Calculated properties

When CsLi2Au3Br6 [#12] is calculated with r2SCAN+SOC, the volume is 33 Å³/atom.
When TiRu2RhAl2 [#65] (+1.2% uniaxial strain along [010]) is calculated with PBEsol (remark: without LO-TO splitting), the highest zone-center phonon frequency is 339 cm-1.
Measurements on unstrained AgInTe2 (I-42d) find a highest zone-centre phonon of 168 cm⁻¹ (far-infrared reflectivity). When chalcopyrite AgInTe2 (-0.8% biaxial strain in the (100) plane) is calculated with HSE06 (remark: without LO-TO splitting), the highest zone-center phonon frequency is 167 cm-1.
We ran SevenNet-0 (machine-learned potential) on Ir3Ga2Al [P4/mmm] (+1.5% biaxial strain in the (001) plane) (remark: without LO-TO splitting) and found that its highest zone-center phonon frequency is 318 cm-1.
When Hf2TiN [Immm] is calculated with HSE06, the density of states within about 0.2 eV of the Fermi level is 0.336 states/eV per atom and the mean Fermi velocity is 5.029 10⁵ m/s.
We ran r2SCAN+D3(BJ) on ZrS2 [P63mc] and found that its volume is 23 Å³/atom.
Experiment gives BiVO4 (phase not stated) a refractive index of 2.45 (at 670 nm, mean index). When tetragonal zircon BiVO4 [I41/amd] is calculated with r2SCAN+D3(BJ)-ATM, the mean electronic relative permittivity is 5.353, the long-wavelength refractive index (mean over directions) is 2.314 and the birefringence (extraordinary less ordinary index) is 0.319.
We ran DD-PBE0+SOC on BaMgPtO3 [#12] and found that its theoretical band gap is 2.7 eV.
When Ga2In2AsSb3 [R3m] is calculated with MACE-MPA-0 (machine-learned potential) (remark: without LO-TO splitting), the highest zone-center phonon frequency is 203 cm-1.
When Ti2HfC [#194] (on the lattice of Ti2AlC) is calculated with r2SCAN, the density of states within about 0.2 eV of the Fermi level is 0.561 states/eV per atom.
When RbKNaAs [#186] is calculated with PET-OMAD-S (machine-learned potential), the bulk modulus is 15 GPa.
We ran EAM (force field) on Pd2Ni [I4/mmm] and found that its volume is 14 Å³/atom.
When Mg2ZnCd3O6 [#1] is calculated with WC, the energy of mixing from MgZn2O3 and MgCd2O3 in the Cc structure is 11.31 meV/atom.
We ran PBEsol on Cs2Ag2TiTe4 [#21] and found that its lowest optical phonon at the zone centre (negative if imaginary) is 34.81 cm⁻¹.
We ran LDA on ReFeB2 [Amm2] and found that its density of states within about 0.2 eV of the Fermi level is 0.735 states/eV per atom, its mean Fermi velocity is 2.849 10⁵ m/s, its spin polarisation near the Fermi level is -41.92 % and its largest spin moment on one atom is 1.330 μB.
We ran r2SCAN on YLuF2Cl4 [#5] and found that its volume is 20 Å³/atom.